Simulation summary

DFT (LDA) gives Au$_{5}$K (P6/mmm, #191) a volume of 20.1 A^3/atom. In the lab, it shows a volume of 20.75 Å³/atom (diffraction).
DFT (LDA) gives O$_{8}$Ta$_{3}$W (Cm, #8) (at 6 GPa) a volume of 12.5 A^3/atom.
GFN1-xTB (tight binding) gives WMoS4 (P-6m2) (remark: doubtful: it relaxed to a cell whose proportions differ from the given one's by over 8%) a volume of 17.3 A^3/atom.
PBEsol+U predicts that CdCu$_{2}$O$_{4}$Sn (C2/m, #12) has a volume of 13.8 A^3/atom.
Stillinger-Weber (force field) gives SSe$_{2}$Zn$_{3}$ (Imm2, #44) a volume of 21.9 A^3/atom.
DFT-PBE gives Al$_{6}$As$_{3}$PSb$_{2}$ (P3m1, #156) (at 4 GPa) a volume of 23.8 A^3/atom.
DFT-PBEsol gives AgCl$_{6}$Rb$_{2}$Sc (P4/mmm, #123) (+2% uniaxial strain along [110]) a volume of 27.5 A^3/atom.
SevenNet-l3i5 (machine-learned potential) predicts that Ag$_{3}$Bi$_{2}$S$_{6}$Sb (P-3m1, #164) has a volume of 22.3 A^3/atom.
DFT-r2SCAN predicts that AlHO$_{2}$ (Pa-3, #205) has a volume of 6.7 A^3/atom. In the lab, AlHO2 (Pnma) shows a volume of 7.38 Å³/atom (diffraction).
DFT-PBEsol predicts that Se$_{4}$SnZr (P-4m2, #115) has a volume of 24.4 A^3/atom.
rev-vdW-DF2 gives CoH$_{2}$O$_{2}$ (P-3m1, #164) (-1% biaxial strain in the (0001) plane) a volume of 7.6 A^3/atom.
PET-OMat-S+D3(BJ) (machine-learned potential) gives GaNbO$_{6}$Sr$_{2}$ (Fm-3m, #225) a volume of 12.6 A^3/atom.
MEAM (force field) gives Cu3Au-type Ni$_{3}$Pt (at 2 GPa) a volume of 11.8 A^3/atom.
SevenNet-0 (machine-learned potential) predicts that La2Ni4Zn3Ge3 (P6/mmm) (-2.4% biaxial strain in the (0001) plane) has a volume of 16.6 A^3/atom.
DFT-PBE predicts that InAl3O6 (R3) (+0.75% biaxial strain in the (10-10) plane) has a volume of 9.8 A^3/atom.
DFT-PBE predicts that antiperovskite Mn$_{3}$NPd (Pm-3m, #221) (remark: not the ground state) has a volume of 12.7 A^3/atom. In the lab, Mn3NPd (Pm-3m) shows a volume of 12.60 Å³/atom (diffraction).